[PBE] ScBS2O (Cc): hole mass (harmonic mean over directions) = 1.588 m_e, shear modulus (Hill average) = 43.57 GPa, Young's modulus (Hill average) = 111.3 GPa, highest zone-centre vibration of the computed cell = 1205 cm⁻¹, Poisson's ratio (Hill average) = 0.278, longitudinal speed of sound in a polycrystal = 6.874 km/s
[LAK] Si4Ge3Sn (Pmm2), neutral Si vacancy (site 1 of 4), 32-atom cell, from the pure elements (remark: doubtful: it includes the strain energy of another functional's geometry): defect formation energy = 3.62 eV
[PBEsol+U] TiO2 (P3_221, #154): volume = 20.3 Å³ per atom [observed: TiO2 (P42/mnm): volume = 10.38 Å³/atom (diffraction)]
[PBE+D3(BJ)] AgNa3F4 (Pm-3m, #221): mean electron mass = 0.50 electron masses
[PBE] MoSiC2 (R3m, #160), (11-20)-oriented surface, 7.8 Å thin film: surface energy = 1.82 J/m²
[LDA] SnGeSeTe (Pm, #6): calculated smallest direct gap = 0.518 eV
[PBE0@PBE] Mo3WS6Se2 (P3m1, #156): calculated widest gap near the Fermi level = 1.471 eV, calculated gap between filled and empty levels = 1.471 eV
[MACE-MPA-0 (machine-learned potential)] Mo5W2 (C2/m, #12): energy of formation = 0.00 eV per atom
[SCAN] beta-Ga2O3 (C2/m, #12), (100)-oriented surface, 18.2 Å thin film (remark: doubtful: it includes the strain energy of another functional's geometry): surface energy = 0.77 J/m²
[PBE] AuSb2 (Pa-3), (001) surface, 6.8 Å film (remark: doubtful: the cells may differ in a second way, such as a distortion that only some of them made, so their differences needn't come from the stated change): surface energy = 0.40 J/m²
[LDA] Ga4As3P (P-43m), S substituting for P, 1 in 4 (remark: doubtful): substitution energy = 0.29 eV
[rev-vdW-DF2] VFe2Se4 (C2/m, #12): calculated band gap = 0.00 eV
[LDA] AlB2-type NbB2 (P6/mmm), (11-20) surface, 7.7 Å film (remark: doubtful: it includes the strain energy of another functional's geometry): surface energy = 3.17 J/m²
[PBE] ordered PdGe0.25Si0.75 (R3, #146): lattice constant a = 6.876 Å, lattice constant c = 8.777 Å
[r²SCAN] TiHfZr2Ba4O12 (I4mm, #107): mean electron mass = 0.72 electron masses
[LDA] Ba2PCl (R-3m, #166), (11-20)-oriented surface, 4.6 Å thin film: calculated band gap = 1.22 eV
[HSE06@PBE] AlBN2 (R3m), (11-20) surface, 5.7 Å film: calculated smallest direct gap = 4.128 eV
[LDA] zinc-blende Sn0.5Ge0.5, point defect In_Sn, 1-in-16 replacement (remark: doubtful: it includes the strain energy of another functional's geometry): substitution energy = 0.22 eV
[MACE-MPA-0 (machine-learned potential)] Ni (Fm-3m), (001) surface, 8.8 Å film: surface energy = 3.28 J/m² [observed: Ni (Fm-3m): mean surface energy = 2.28 J/m²]
[PBE] Li2Sn5 (P4/mbm), (100) surface, 15.3 Å film: density of states within about 0.2 eV of the Fermi level = 0.445 states/eV per atom
[MACE-MPA-0 (machine-learned potential)] ZrSn3Si4S2O14 (Pm): volume = 13.3 Å³ per atom
[r²SCAN] MgGeTi2O6 (R3, #146) (remark: doubtful: it includes the strain energy of another functional's geometry): energy of formation = -2.72 eV per atom
[PBE+D3(BJ)] hexagonal ZnSe: calculated smallest direct gap = 1.197 eV [observed: band gap = 2.83 eV (wurtzite, 300 K, direct)]
[LDA] ordered CdSe0.2Te0.8 (R3m, #160), (010)-oriented surface, 9.1 Å thin film (remark: doubtful: it includes the strain energy of another functional's geometry): surface energy = 0.34 J/m²